DFT results

Measurements on Co3O4 (Fd-3m) find an ordered moment of 3.4 μB (spinel, for Co, neutron diffraction). PBEsol0 gives cubic tricobalt tetraoxide a calculated largest spacing between adjacent energy levels near the Fermi level of 3.756 eV, a calculated HOMO-LUMO energy gap ΔE_HL of 3.756 eV and a largest on-site spin moment of 2.516 μB.
BEEF-vdW predicts that an arsenic substitutional on silicon (As_Si) (5-fold site) in orthorhombic LaFeSi2 (lanthanum iron silicide) [Cmcm, #63] (1 out of 16) (remark: doubtful: it includes the strain energy of another functional's geometry) has a ΔE_sub of 0.02 eV.
r2SCAN+D3(BJ) predicts that a two-dimensional (2D) nanosheet of hexagonal TeAsCl [P63mc, #186] (1 ML) (remark: doubtful) has an E_vac − E_VBM of 7.26 eV.
SevenNet-0 (machine-learned potential) predicts that hexagonal CsLaTe2 (cesium lanthanum telluride) [P63/mmc, #194] has a C44 of 7.61 GPa and a Poisson's ratio (Voigt–Reuss–Hill average) of 0.314.
Experimentally, GaCd2AgS4 (Pmn21) has a band gap of 2.15 eV (300 K). r2SCAN+rVV10 predicts that wurtz-stannite GaCd2AgS4 has a calculated largest spacing between adjacent energy levels near the Fermi level of 1.569 eV and a calculated HOMO-LUMO energy gap ΔE_HL of 1.569 eV.
LDA gives a zinc substitutional on magnesium (Zn_Mg) in tetragonal MgPt2 intermetallic [I41/amd, #141] (1 out of 8) (remark: doubtful: it includes the strain energy of another functional's geometry) a ΔE_sub of 0.78 eV.
HSE gives the (110) surface of Ag4CuIn [P4/mmm] (8.4 Å film) a work function φ of 4.17 eV.
When Mn3B4 (orthorhombic, Immm) is measured, the ordered moment is 0.44 μB (for Mn, 4.2 K, Mn II site). HISS gives monoclinic Mn3B4 (manganese boride) [C2/m, #12] an average DOS within approximately ±0.4 eV of the Fermi level of 0.191 states/eV per atom, a spin polarisation of the electronic states near the Fermi level of -5.20 % and a largest on-site spin moment of 3.438 μB.
HSE gives the (11-20) surface of Ca2LaN2 [R-3m] (5.5 Å film) an average DOS within approximately ±0.2 eV of the Fermi level of 0.279 states/eV per atom.
GGA-PBEsol gives tetragonal K3In2Br5 (potassium indium bromide) [I4/mmm, #139] a calculated largest spacing between adjacent energy levels near the Fermi level of 1.553 eV and a calculated HOMO-LUMO energy gap ΔE_HL of 1.553 eV.
GGA-PBEsol predicts that the (100) surface plane of tetragonal BaNiZnAs2 (barium nickel zinc arsenide) [I-4m2, #119] (4.1 Å thick film) has a surface formation energy of 0.72 J m-2.
r²SCAN predicts that monoclinic Cu7IrAl8O16 (copper iridium aluminum oxide) [C2/m, #12] (pair in the middle configuration) has a shortest Ir···Ir pair distance d_min of 4.823 Å.
TM predicts that a neutral Zn vacancy (site 5 of 5) in Y2NiZn7 [P-4m2] (30-atom cell) has an average DOS within approximately ±0.4 eV of the Fermi level of 0.598 states/eV per atom.
PET-OMat-S (machine-learned potential) predicts that rhombohedral SnSi3CGe3 [R3m, #160] has a formation energy from the elements of 0.20 eV/atom.
GGA-PBEsol predicts that a neutral sulfur monovacancy (V_S) (site 5 of 6) in rhombohedral Zn5Cd2S6Te [R3m, #160] (relative to the pure elements, supercell of 42 atoms) has a formation enthalpy of 3.33 eV.
WC predicts that a two-dimensional (2D) nanosheet of ordered NiSe1.5S0.5 has a conduction band minimum below the vacuum level of 5.04 eV.
r²SCAN gives neutral antisite zinc on the silver sublattice (Zn_Ag) (site 1 of 7) in orthorhombic AuAg14Zn intermetallic [Amm2, #38] (32-atom simulation cell) an average DOS within approximately ±0.4 eV of the Fermi level of 0.250 states/eV per atom.
MS-B86bl gives trigonal Rb2OsF6 (rubidium osmium fluoride) [P-3m1, #164] an average DOS within approximately ±0.4 eV of the Fermi level of 0.388 states/eV per atom, a spin polarisation of the electronic states near the Fermi level of -99.86 % and a largest on-site spin moment of 1.601 μB.
r2SCAN+SOC predicts that the (10-10) surface of Ti3Ir2In3 [P-62m] (6.3 Å film) (remark: doubtful: it includes the strain energy of another functional's geometry) has a surface formation energy of 1.96 J m-2.
r²SCAN predicts that a (010) thin film of LaPTe (thickness t ≈ 8 Å (ordered-cell indices), Se substitution at the outermost Te sites) has an E_vac − E_VBM of 4.25 eV.
HSE gives an iodine substitutional on sulfur (I_S) (next to 4 Cd) in rhombohedral HgCd3S2Te2 [R3m, #160] (1 out of 8) a calculated largest spacing between adjacent energy levels near the Fermi level of 0.425 eV and a calculated HOMO-LUMO energy gap ΔE_HL of 0.000 eV.
r2SCAN+D3(BJ) gives trigonal Hf2ZrNbS8 (hafnium zirconium niobium sulfide) [P3m1, #156] an average DOS within approximately ±0.4 eV of the Fermi level of 0.209 states/eV per atom.
HSE predicts that the (001) surface of KAuCl4 [P21/c] (6.0 Å film) has an E_vac − E_VBM of 7.89 eV.
HSE predicts that In4Nb2VPO16 [Imm2] has a calculated density of 4.898 g/cm³, a mean distance to the closest neighbouring atom of 1.781 Å, a unit-cell edge length a of 5.788 Å, a lattice constant b of 13.46 Å, a c lattice constant of 8.556 Å and an average distance between V and its 4 nearest neighbours of 1.711 Å.
HSE gives the (110) surface of Pb6S5Te [P2/m] (11.0 Å film) an E_vac − E_VBM of 5.18 eV.
r2SCAN+SOC gives monoclinic Zr2Ta2WC5 (zirconium tantalum tungsten carbide) [C2/m, #12] (remark: doubtful: it includes the strain energy of another functional's geometry) a formation energy from the elements of -0.69 eV/atom.
WC gives a neutral tungsten monovacancy (V_W) (site 3 of 3) in orthorhombic W7Mo5 intermetallic [Cmmm, #65] (24-atom simulation cell) an average DOS within approximately ±0.4 eV of the Fermi level of 0.602 states/eV per atom.
mTASK predicts that Pd substituting for Al (site 2 of 3) in Al4CO4 [Cmc21] (1 in 24) has a M_tot per cell of 0.998 μB and a largest on-site spin moment of 0.580 μB.
MS-PBEl gives a (010) film of BaRh2In5 (about 8 Å thick (on the ordered crystal's own axes)) a work function φ of 3.52 eV.
optB88-vdW gives tetragonal SrPbSn2O6 (strontium lead tin oxide) [I-42m, #121] a volume per atom of 14.1 Å³/atom.
r²SCAN gives a neutral boron interstitial defect (B_i) in hexagonal Fe3GaGe2 (iron gallium germanide) [P6/mmm, #191] (36-atom simulation cell) an average DOS within approximately ±0.4 eV of the Fermi level of 0.457 states/eV per atom, a spin polarisation of the electronic states near the Fermi level of -22.42 % and a largest on-site spin moment of 2.393 μB.
r2SCAN+SOC gives a neutral gallium monovacancy (V_Ga) (6-fold site) in rhombohedral Y3Cu2Ga7 intermetallic [R-3m, #166] (48-atom simulation cell) an average DOS within approximately ±0.4 eV of the Fermi level of 0.365 states/eV per atom.